1. PbSe in Pm-3m: PBEsol (remark: doubtful) density of states within about 0.2 eV of the Fermi level 0.498 states/eV per atom
2. C4H15B11Br6Si in P-1: rVV10 volume 13.0 Å³ per atom [experiment: volume = 13.51 Å³/atom (150 K, diffraction)]
3. plutonium(III) oxysulfide in P-3m1: WC largest spin moment on one atom 4.580 μB
4. Ta3NbW2Co2 intermetallic in Pmm2: r2SCAN+rVV10 computed band gap 0.00 eV
5. Ge2TeSe in P4/mmm, +1% uniaxial strain along [110]: rev-vdW-DF2 energy relative to the unstrained cell 1.145 meV/atom, uniaxial stress, positive in tension 1.542 GPa
6. barium tin copper selenide (BaSnCuSe3) in P21/m: AM05 density of states within about 0.4 eV of the Fermi level 0.453 states/eV per atom
7. manganese iron copper telluride (MnFeCu2Te4) in P-42m: HSE06 largest spin moment on one atom 4.232 μB
8. LiSr2AgP2 in P-6m2, on the lattice of LiBa2AgP2: PBEsol shear modulus (Hill average) 26.93 GPa, Young's modulus (Hill average) 63.38 GPa, elastic constant C11 86.27 GPa, elastic constant C12 23.88 GPa, elastic constant C13 7.14 GPa
9. Sc3CoAg2 intermetallic in Cmmm, under biaxial strain of -1.2% in the (001) plane: PET-OMat-S (machine-learned potential) volume 18.5 Å³ per atom
10. Sr2CoN2O8 in C2/m: optPBE-vdW largest spin moment on one atom 2.516 μB
11. Hf3TiS4Se4 in P-3m1, +0.5% biaxial strain in the (0001) plane: rev-vdW-DF2 computed band gap 0.00 eV
12. ordered NaBr0.5I0.5, two-dimensional crystal, lattice parameters set to Ag2BrI values: r²SCAN (remark: doubtful) ionization potential 6.20 eV
13. TiCo2Al2 in R3m: PBEsol net magnetic moment 0.23 μB per atom
14. PdAgZnAl intermetallic in P42/mmc: r²SCAN volume 14.8 Å³ per atom
15. Na4TeO5 in I4, under biaxial strain of +1% in the (110) plane: HSE06 mean electron effective mass 0.48 electron masses
16. magnesium cadmium zinc telluride (MgCd2Zn3Te6) in P3m1: evGW0@PBEsol computed band gap 1.91 eV
17. Ba5Bi2OTe in P4/mmm: SevenNet-0+D3(BJ) (machine-learned potential) shear modulus (Hill average) 16.02 GPa, Young's modulus (Hill average) 41.42 GPa, elastic constant C11 56.01 GPa, elastic constant C12 28.32 GPa, elastic constant C13 21.17 GPa, elastic constant C33 48.75 GPa
18. GeBi2S2Te2 in Pmm2, under 0.5 GPa: r²SCAN lattice constant a 5.843 Å, lattice constant b 6.036 Å, lattice constant c 12.17 Å, density 6.266 g/cm³, mean distance to the nearest neighbour 2.651 Å
19. barium bismuth oxide (Ba3Bi2O7) in I4/mmm, under biaxial strain of +3% in the (001) plane: MACE-MPA-0 (machine-learned potential) energy relative to the unstrained cell 17.28 meV/atom, mean in-plane stress, positive in tension 4.776 GPa
20. C8H6F3NO in P-1, at 3 GPa: HSE06+D3(BJ) computed smallest direct gap 4.237 eV
21. titanium vanadium oxide (TiVO3) in Pm-3m: v2-sregTM (remark: not the ground state) computed band gap 0.00 eV
22. MnRu4Si3 in I4/mmm: PBEsol longitudinal speed of sound in a polycrystal 6.959 km/s, transverse speed of sound in a polycrystal 3.735 km/s, elastic Debye temperature 536.4 K
23. Hf2Re3Fe intermetallic in R-3m: MACE-MPA-0 (machine-learned potential) shear modulus (Hill average) 84.36 GPa, Young's modulus (Hill average) 226.0 GPa, elastic constant C11 399.1 GPa, elastic constant C12 215.6 GPa, elastic constant C13 150.5 GPa, elastic constant C33 315.6 GPa
24. PtSSe in P3m1, +3% biaxial strain in the (0001) plane: rev-vdW-DF2 density of states within about 0.4 eV of the Fermi level 0.256 states/eV per atom, energy relative to the unstrained cell 19.17 meV/atom, mean in-plane stress, positive in tension 5.387 GPa